First-principles data

DFT (r2SCAN) run on Zr3Rh3Al (space group Cmcm) finished: theoretical E_gap = 0.0 eV
DFT (r2SCAN) run on AgBi3O6 (space group P2/m), (10-1) surface finished: ionization potential (IP) = 5.4 eV
Slack's formula on r²SCAN's elastic constants run on Hg2SnSiAs4 (space group I-4) finished: phonon thermal conductivity at room temperature (Slack model) = 3.33 W m⁻¹ K⁻¹
r²SCAN, from the optical spectrum run on Mn-Co-Al compound MnCo5Al4 (space group P4/mmm) finished: Drude plasma frequency = 3.29 eV
DFT (r2SCAN) run on CdZn2O3 (space group Cc), (33-1) surface finished: surface energy = 1.1 J/m2
RPBE run on cubic antiperovskite Ca3AuN, compare: mixture finished: V_0 (RPBE) = 23.56 Å³ per atom, RPBE formation energy = -0.675 eV atom⁻¹ [measured: volume 22.42 Å³/atom (diffraction)]
an independent-particle absorption spectrum (r²SCAN, shifted to HSE06's gap) run on strontium calcium germanide (SrCaGe) (space group Pnma) finished: theoretical absorption onset offset E_onset − E_g = 0.05 eV, double refraction for 589 nm light = 0.653, refractive index n (λ = 589 nm) = 4.36
DFT (r2SCAN) run on zinc indium aluminum sulfide (ZnInAlS4) (space group I-4) finished: κ_lat along the a axis at room temperature from the phonon Boltzmann equation in r2SCAN = 9.69 W m⁻¹ K⁻¹, κ_ph(300 K) parallel to b from the Peierls–Boltzmann equation at the r²SCAN level = 9.69 W m⁻¹ K⁻¹, c-axis κ_lat at room temperature from first-principles Boltzmann transport (r²SCAN) = 11.12 W m⁻¹ K⁻¹, phonon mean free path at 50% cumulative lattice thermal conductivity at room temperature (BTE, r2SCAN) = 154.3 nm, Tr(κ_L)/3 of the isotopically pure material at room temperature (BTE, r2SCAN functional) = 10.30 W m⁻¹ K⁻¹, fractional four-phonon contribution to the inverse lifetime of heat-carrying phonons at room temperature from Boltzmann transport theory at the r2SCAN level = 9.0 %
Boltzmann equation in the hybrid HSE06 run on magnesium beryllium sulfide (MgBeS2) (space group I-42d) finished: κ_C/(κ_P + κ_C) at room temperature (phonon BTE, HSE06) = 1.01 %, κ_ph anisotropy ratio (max/min, 300 K, HSE06-BTE) = 1.21, phonon thermal conductivity κ_ph in the direction where it is lowest, from the Boltzmann equation with HSE06 at room temperature = 21.61 W m⁻¹ K⁻¹, avg. phonon linewidth/frequency (300 K, BTE, HSE06) = 0.58 %, HSE06-BTE ⟨κ_l⟩ at room temperature = 24.57 W m⁻¹ K⁻¹, average lattice thermal conductivity at room temperature for a grain size of 20 nm (HSE06) = 6.31 W m⁻¹ K⁻¹
DFT (PBEsol) run on La-Hg compound LaHg2 (space group P6/mmm) finished: electron-phonon-coupling-weighted log-average phonon energy = 6.8 meV, λ_L (clean limit) = 51 nm, intrinsic coherence length ξ_0 = 214 nm, superconducting gap variation over the Fermi surface = 53 %, electron–phonon coupling constant times mean square phonon energy = 50 meV²
a photodiode's simulation (drift-diffusion, with HSE06's gap and carriers and r²SCAN's spectrum) run on LaPO4 (space group P21/c), wavelength: 193, thickness: 1000, diameter: 30, bias: 2, gap: HSE06, bands: hse06 finished: photodiode quantum efficiency (QE) at 193 nm = 0.00 %, bandwidth-efficiency product (BEP) = 0.00 GHz
hybrid DFT (HSE06) run on CdInSbTe (space group Pmn21) finished: theoretical E_gap = 0.8 eV
linear response in r²SCAN run on HfTa6Mo5 (space group Immm) finished: electron-phonon coupling strength = 0.48
DFT (r2SCAN) run on Ti2CN (space group R-3m) finished: r2SCAN electron-phonon resistivity at room temperature in the lowest-resistivity direction = 12.73 μΩ·cm
r²SCAN, quasi-harmonic to first order run on titanium tin carbide MAX phase finished: r²SCAN orientation-averaged coefficient of linear thermal expansion at room temperature = 8.2 10⁻⁶/K, average linear thermal expansion coefficient from 300 to 1000 K calculated with r2SCAN = 9.29 10⁻⁶/K, r2SCAN Grüneisen parameter γ at room temperature = 1.51, isochoric temperature derivative of pressure at room temperature from r2SCAN = 3.46 MPa/K [measured: linear thermal expansion coefficient 10 10⁻⁶/K (211 MAX phase, polycrystal, dilatometry)]
DFT (r2SCAN) run on Mg-Nb-Ag compound MgNbAg (space group P4/nmm) finished: density = 6.57 g/cm^3, decomposition energy ΔE_d (compound minus competing phases) = 274 meV atom⁻¹, cohesion energy = 3.53 eV atom⁻¹, DOS at E_F = 0.71 per eV per atom
r²SCAN+U+rVV10, with HSE06's ε∞ run on yttrium molybdenum oxide (YMoO3) (space group Pnma) finished: highest phonon frequency at Γ with the non-analytical term correction = 694 cm-1, greatest of the three principal refractive indices = 2.36
hybrid DFT (HSE06) run on TiSb12O20 (space group I23) finished: theoretical E_gap = 3.4 eV
Boltzmann equation in the hybrid HSE06 run on ZrSi2O6 (space group C2/c) finished: κ_C/(κ_P + κ_C) at room temperature (phonon BTE, HSE06) = 3.36 %, κ_ph anisotropy ratio (max/min, 300 K, HSE06-BTE) = 1.59, phonon thermal conductivity κ_ph in the direction where it is lowest, from the Boltzmann equation with HSE06 at room temperature = 8.15 W m⁻¹ K⁻¹, mean phonon Γ/ω (HSE06, 300 K) = 1.2 %, average lattice thermal conductivity at room temperature (HSE06) = 10.01 W m⁻¹ K⁻¹
hybrid DFT (HSE06) run on BeCdGe2As4 (space group I-4) finished: theoretical E_gap = 1.0 eV
perturbation theory (r²SCAN) run on ordered Sn0.5Ge0.5Se (space group Pmc21) finished: ε_∞ (AMSET input) = 14.2
r²SCAN+rVV10 run on Rb3Se2S (space group P-62m), (10-12) surface finished: surface energy = 0.3 J/m2
hybrid DFT (HSE06) run on BiCu3S3 (space group P212121) finished: highest Γ-point phonon frequency without LO–TO splitting (HSE06) = 340 cm-1, absolute Raman efficiency of the dominant line in the 150 to 450 cm⁻¹ window at the HSE06 level = 4976.2 10⁻⁹ per cm and steradian, total Raman scattering efficiency in the 150–450 cm⁻¹ range (HSE06, LO modes excluded) = 8893.3 10⁻⁹ per cm and steradian, fraction of the full spectrum's integrated Raman intensity due to the strongest line from 150 to 450 cm⁻¹, calculated with HSE06 = 42 %, wavenumber of the most intense Raman band in the 150–450 cm⁻¹ region at the HSE06 level = 314 cm-1 [measured: BiCu3S3 (P212121): highest zone-centre phonon 331 cm⁻¹ (film, Raman)]
r²SCAN+rVV10 run on magnesium zirconium oxide (Mg2Zr5O12) (space group P-1), (2-10) surface finished: surface energy = 1.4 J/m2